According to DFT-PBE, Sr2Fe2OS2F2 (I4/mmm) (+2% [100] uniaxial strain, lateral dimensions fixed) has a density of states within about 0.2 eV of the Fermi level of 0.373 states/eV per atom, a largest spin moment on one atom of 3.454 μB, an energy relative to the unstrained cell of 2.204 meV/atom and a uniaxial stress, positive in tension of 2.594 GPa. As measured, Sr2Fe2OS2F2 (I4/mmm) has an ordered moment of 3.3 μB (for Fe, give or take 0.1, taking the structure to be a non-collinear two-k one, at 12 to 20 K, by neutron diffraction, on a powder).

At the vdW-DF-cx level, HfZr2CN2 (P3m1) shows a density of states within about 0.2 eV of the Fermi level of 0.281 states/eV per atom.

At the DFT-r2SCAN level, CrZrF6 (Fm-3m) shows a density of states within about 0.2 eV of the Fermi level of 0.526 states/eV per atom, a spin polarisation near the Fermi level of 100 % and a largest spin moment on one atom of 3.698 μB.

According to DFT-r2SCAN, Pt2Pd3Ge2Si3 (P3m1) (under 10 GPa pressure) has a density of states within about 0.2 eV of the Fermi level of 0.379 states/eV per atom.

At the AM05 level, fct FePt shows a density of states within about 0.2 eV of the Fermi level of 0.645 states/eV per atom, a mean Fermi velocity of 5.183 10⁵ m/s, a spin polarisation near the Fermi level of -38.49 % and a largest spin moment on one atom of 2.837 μB. Measurements on it find an ordered moment of 2.8 μB (for Fe, by neutron diffraction, on a bulk sample).

According to DFT-r2SCAN, CoPtNi2Si4 (Pm) (+2% biaxial strain in the (001) plane, other dimensions held) has a density of states within about 0.2 eV of the Fermi level of 0.289 states/eV per atom, an energy relative to the unstrained cell of 13.43 meV/atom and a mean in-plane stress, positive in tension of 8.288 GPa.

According to DFT-PBE, WReTe4 (P-6m2) has a density of states within about 0.2 eV of the Fermi level of 0.455 states/eV per atom, a spin polarisation near the Fermi level of 45.56 % and a largest spin moment on one atom of 0.737 μB.

At the DFT-PBE level, CSi3 (P-4m2) shows a density of states within about 0.2 eV of the Fermi level of 0.110 states/eV per atom.